Calculated properties

Crystal; Symmetry; System; Theory; Remark; Result; expt.
(100)-oriented TaMoN surface; P4/nmm; thickness t = 7.7 Å; DFT-PBE; -; density of states within about 0.2 eV of the Fermi energy 0.685 states/eV per atom; -
CaWO4; I41/a; (001) surface, 5.8 Å film; DFT-PBEsol; -; electron affinity χ 3.24 eV; -
(110)-oriented ZB indium arsenide surface; -; thickness t = 12.9 Å; DFT-HSE06; -; calculated E_g 1.24 eV; bulk InAs (zinc blende, F-43m): band gap = 0.36 eV
tin monophosphide (SnP); -; (100)-oriented slab, thickness of about 12 Å, with substitution of the outermost Sn by Al; DFT-PBEsol; -; WF 4.70 eV; -
cubic indium germanate; -; neutral V_{Ge} center, 44-atom cell, chemical potentials of the pure elements; vdW-DF; doubtful: it includes the strain energy of another functional's geometry; formation enthalpy 10.36 eV; -
(11-20)-oriented ordered Sn0.75Si0.25 surface; P3m1; film thickness: 4.4 Å, termination: H; DFT-PBEsol; -; calculated E_g 2.24 eV; -
(100)-oriented HfNi2Si2 surface; I4/mmm; thickness t = 5.6 Å; DFT-PBE; -; WF 4.41 eV; -
tin dioxide (SnO2); P3221; (0001)-oriented surface, thickness t = 8.5 Å; HSE06@PBE; -; ionisation energy 8.94 eV; SnO2 (rutile, P42/mnm): ionisation energy = 8.5 eV
ordered Sn0.5Si0.5O2; Pnc2; -; DFT-PBEsol; -; harmonic average of the effective mass of holes over crystal directions 1.905 m_0; -
SrBa2F6; P-3m1; -; DFT-PBEsol; -; enthalpy of formation -3.91 eV atom⁻¹; -
Ag3Sn; Pmmn; -; revPBE; -; density of states within about 0.2 eV of the Fermi energy 0.258 states/eV per atom; -
NaCl-type thorium monoantimonide; -; -; MACE-MPA-0 (machine-learned potential); -; average volume per atom 32.4 Å³ per atom; volume = 31.52 Å³/atom (diffraction)